Computed values

According to AM05, Ru3GaC (Pm-3m) has a density of electronic states g(E) within roughly 0.2 eV on either side of the Fermi level of 1.007 states/eV per atom.
According to PBEsol+DMFT, NbSi2O6 (P-31m) (+1.5% uniaxial strain along [0001], other dimensions held) has a largest paramagnetic-state d-shell local moment at long times of 0.941 μ_B and a largest equal-time local magnetic moment of any d shell of 1.474 μ_B.
According to hybrid DFT (HSE06), Rb2CaMgSb2 (P-4m2) (-1% uniaxial strain along [001]) has a mean ε$_{trans}$ of 0.245 %.
At the DFT-PBEsol level, intermetallic Ag$_{7}$Al (Fmmm, No. 69) ([010]–[100] shear strain: +1.5%) shows a calculated VBM–CBM gap of 0.00 eV.
At the SevenNet-0 (machine-learned potential) level, Zr$_{3}$IrCoNiAl$_{3}$ (P$\bar{6}$, No. 174) (biaxial ε$_{∥}$ = +1.2%, (0001) plane) shows a V/N of 16.6 Å³/atom.
At the hybrid DFT (HSE06) level, SrMnAs (P4/nmm) (at 4.5 GPa) (remark: doubtful: it relaxed to a cell whose proportions differ from the given one's by over 8%) shows a magnetic moment per atom of 1.34 μB per atom.
At the rVV10 level, NiTeMoO$_{6}$ (P2$_{1}$2$_{1}$2, No. 18) (remark: not the ground state; without LO-TO splitting) shows a highest phonon wavenumber at q = 0 (without LO–TO splitting) of 921 1/cm.
At the DFT (r2SCAN) level, Cu$_{2}$CdSiSe$_{2}$Te$_{2}$ (C2, No. 5) (-1% axial strain in the [001] direction) shows a calculated direct gap E$_{g}$,dir of 0.716 eV.
According to PBEsol+SOC, the magnesium lithium tin selenide MgLi$_{2}$SnSe$_{4}$ (I$\bar{4}$, No. 82) has a CBM effective mass of 0.27 m0.
At the SevenNet-l3i5+D3(BJ) (machine-learned potential) level, AgSe$_{2}$O$_{5}$ (C2/c, No. 15) (remark: without LO-TO splitting) shows a highest phonon wavenumber at q = 0 (without LO–TO splitting) of 765 1/cm.
At the hybrid DFT (HSE06) level, the scandium manganese zinc nitride Sc$_{6}$MnZnN$_{2}$ (R32, No. 155) shows a density of electronic states g(E) within roughly 0.2 eV on either side of the Fermi level of 0.273 states/eV per atom, a spin polarization near the Fermi level of -41.73 % and a highest spin moment of any atom of 4.423 μ_B.
According to PET-OMat-S (machine-learned potential), FeCu3 (Cmcm) (remark: doubtful) has a V/N of 12.0 Å³/atom.
According to DD-r2SCANH, tetragonal SrTiO3 (I4/mcm) (at 3 GPa) has a calculated VBM–CBM gap of 3.67 eV. Measurements on SrTiO3 (perovskite, I4/mcm) at ambient pressure find a band gap of 3.22 eV (single crystal, 8 K, photoluminescence).
According to non-SCC DFTB+LJ (tight binding), C30H18 (C2/c) (at 6 GPa) has a directional harmonic mean hole mass ⟨1/m$_{h}$*⟩⁻¹ of 2.842 m0.
According to DFT-PBEsol, intermetallic Sr$_{2}$RuCuZn$_{6}$ (C2/m, No. 12) (biaxial ε$_{∥}$ = +1%, (001) plane) has a density of electronic states g(E) within roughly 0.2 eV on either side of the Fermi level of 0.493 states/eV per atom, an E(ε) − E(0) of 0.950 meV per atom and a mean in-plane stress (negative in compression) of 0.755 GPa.
According to DFT-PBEsol, K2UO4 (I4/mmm) has a V/N of 17.5 Å³/atom. When K2UO4 (I4/mmm) is measured, the volume is 17.62 Å³/atom (diffraction).
According to MACE-MPA-0 (machine-learned potential), intermetallic Mn$_{2}$Fe$_{5}$Ni (Imm2, No. 44) has a bulk modulus B$_{0}$ of 136 GPa.
At the PET-OMat-S (machine-learned potential) level, intermetallic FeTa$_{2}$Ga$_{2}$ (P4/mbm, No. 127) shows a lowest Γ-point phonon frequency excluding acoustic modes (imaginary reported as negative) of -91.24 1/cm.
According to DFT (r2SCAN), Magnéli phase Ti$_{9}$O$_{17}$ (under biaxial strain of +2% in the (010) plane, other dimensions fixed) has a density of electronic states g(E) within roughly 0.4 eV on either side of the Fermi level of 0.557 states/eV per atom and a mean in-plane stress (negative in compression) of 8.632 GPa.
At the DFT (r2SCAN) level, intermetallic Hf$_{4}$Mo (C2/m, No. 12) shows a V/N of 20.8 Å³/atom.
At the DFT (r2SCAN) level, Sc4Mn4PbSi3 (I4mm) (spins alternating (101) planes) (remark: doubtful: it includes the strain energy of another functional's geometry) shows an energy relative to the FM-initialized state of 275.0 meV per Mn atom.
According to DFT (r2SCAN), Pd3Si4 (C2/m) (+3% biaxial strain in the (100) plane, other dimensions held) (remark: doubtful) has an E(ε) − E(0) of 29.55 meV per atom.
According to RPA@r2SCAN, Sc2OsAu (P4/mmm) has an enthalpy of formation of -0.65 eV per atom.
At the SevenNet-0 (machine-learned potential) level, Ca$_{4}$N$_{2}$Se (Cmcm, No. 63) (at 15 GPa) shows a V/N of 16.7 Å³/atom.
At the DFT-PBEsol level, SrNiPt$_{3}$S$_{5}$O$_{3}$ (Cm, No. 8) shows an enthalpy of formation of -0.69 eV per atom.
According to DFT (r2SCAN), ordered PbCd$_{3}$Se$_{3.5}$S$_{0.5}$ (Cm, No. 8) (remark: doubtful: the gap is so narrow that the bands may be inverted) has a CBM effective mass of 0.22 m0.
According to DFT-PBEsol, B2 IrAl (remark: doubtful) has an average Fermi velocity of 3.509 10⁵ m/s.
At the DFT (r2SCAN) level, the strontium nitride SrN$_{6}$ (P2$_{1}$/m, No. 11) shows a strong-absorption onset (α = 10 μm⁻¹) of 4.769 eV, a 589 nm reflectivity of 11.69 %, a n at 589 nm of 2.039, an extinction coefficient k at 589 nm of 0.000, a n at 193 nm of 1.075 and an extinction coefficient k at 193 nm of 2.536.
According to DFT-PBEsol, intermetallic Hf$_{3}$TaMn$_{4}$ (P4/mmm, No. 123) (remark: doubtful) has a highest spin moment of any atom of 0.650 μ_B.
According to DFT (r2SCAN), the nickel molybdenum silicide NiMo$_{2}$Si$_{2}$ (C2/m, No. 12) (+1% axial strain in the [001] direction) has a longest Si–neighbour distance in the first coordination sphere of 2.772 angstrom and a mean ε$_{trans}$ of -0.322 %.
At the DFT-PBEsol level, intermetallic MgZrNi$_{2}$ (P4/mmm, No. 123) (P4/mmm site ordering, fraction of unlike pairs = 33%) shows a V/N of 15.3 Å³/atom.
According to optPBE-vdW, YTaO$_{4}$ (yttrium tantalate) (Cmc2$_{1}$, No. 36) has a V/N of 13.5 Å³/atom. Measurements on YTaO4 (P2/c) find a volume of 12.21 Å³/atom (diffraction).